First-principles data

At the r²SCAN level, RbFe2S3 in #63 shows a mean atomic volume of 24.2 Å³/atom. As measured, it has a volume of 23.52 Å³/atom (diffraction). According to r²SCAN+rVV10, CsSnBi in #44 has a mean atomic volume of 41.5 Å³/atom. According to GGA-PBE, Cs5FeO4 in #82 has a mean atomic volume of 34.0 Å³/atom. According to r²SCAN, Zr2CoRu5B2 in #127 has a mean atomic volume of 13.2 Å³/atom. At the r²SCAN level, ScAgSn in #216 shows a mean atomic volume of 24.2 Å³/atom. As measured, ScAgSn (P-62m) has a volume of 20.94 Å³/atom (293 K, diffraction). At the r²SCAN+rVV10 level, Na2MgSc2S5 in #160 shows a mean atomic volume of 19.6 Å³/atom. According to r²SCAN, NaPdGe in #198 has a mean atomic volume of 23.1 Å³/atom. At the r²SCAN level, K3IrO2 in #136 shows a mean atomic volume of 22.6 Å³/atom. According to r²SCAN, Rb2CaCuF6 in P4/mmm has a mean atomic volume of 15.6 Å³/atom. According to r²SCAN+rVV10, Cs2Rb2BiH in #36 has a mean atomic volume of 42.7 Å³/atom. According to r²SCAN, Sm2Th3O9 in #119 has a mean atomic volume of 15.5 Å³/atom. According to r²SCAN, NaBiCd2F8 in #139 has a mean atomic volume of 13.5 Å³/atom. At the HSE level, KBO2 in #36 shows a mean atomic volume of 14.7 Å³/atom. When KBO2 (R-3c) is measured, the volume is 14.37 Å³/atom (diffraction). At the r²SCAN level, Li2ZrS3 in #15 shows a mean atomic volume of 17.9 Å³/atom. According to LDA, Lu3FeIr5 in #74 has a mean atomic volume of 16.2 Å³/atom. According to r²SCAN+rVV10, ErSbTe3 in #160 has a mean atomic volume of 33.0 Å³/atom.